LDA gives TlAlPAs (space group R3m) (on the lattice of InAlPAs) a mean distance to the nearest neighbour of 2.439 Å and a mean distance from the Tl site to its 4 nearest neighbours of 2.558 Å.
r2SCAN0 predicts that Cu3TeS3Cl (space group R3m, No. 160) ((10-10)-plane biaxial strain: -1.6%) has a calculated smallest direct gap of 2.652 eV.
LDA gives a freestanding sheet of TiVS4 (lattice parameters set to HfVS4 values) a work function of 6.0 eV.
PBEsol predicts that Ta2VN3 (space group P-6m2, No. 187) (remark: doubtful) has a density of states within about 0.2 eV of the Fermi level of 0.075 states/eV per atom.
PBE predicts that Ta3Hf2ZrSb2 (space group Pm) has a calculated band gap of 0.0 eV.
PET-MAD-S 1.6 (machine-learned potential) gives Os2AgZn4Ga (space group R-3m, No. 166) a formation energy of 0.3 eV per atom.
r2SCAN gives Ba4Co2Sb2O9 (space group Fmmm) a largest spin moment on one atom of 2.220 μB.
PBE predicts that In2Mn2N3Cl3 (space group P-6m2) has a density of states within about 0.2 eV of the Fermi level of 0.156 states/eV per atom, a spin polarisation near the Fermi level of 66.90 % and a largest spin moment on one atom of 3.528 μB.
r2SCAN predicts that FeRhGe (space group P-62m, No. 189) has a net magnetic moment of 1.0 μB per atom.
rigid-ion Morse (force field) predicts that Mn2ZrTiO6 (space group R3, No. 146) has a volume of 12 Å³ per atom.
PBE gives a freestanding sheet of ZrSnS4 (in-plane uniaxial ε = +3%, ⊥ shortest lattice translation) an electron affinity of 6.4 eV.
PBE predicts that BAlSb2 (space group R3m, No. 160) has a volume of 24 Å³ per atom.
PBEsol predicts that Co3Fe (space group Pm-3m, No. 221) has a volume of 11 Å³ per atom.
LDA gives a freestanding sheet of BiPSeTe2 (remark: doubtful) an electron affinity of 4.6 eV.
In the lab, CdPtF6 (R-3) shows a volume of 13.82 Å³/atom (diffraction). PBE+D3(BJ) gives CdPtF6 (space group R-3m, No. 166) a volume of 15 Å³ per atom.
LDA gives SiC (space group Cm, No. 8) a density of states within about 0.2 eV of the Fermi level of 0.217 states/eV per atom.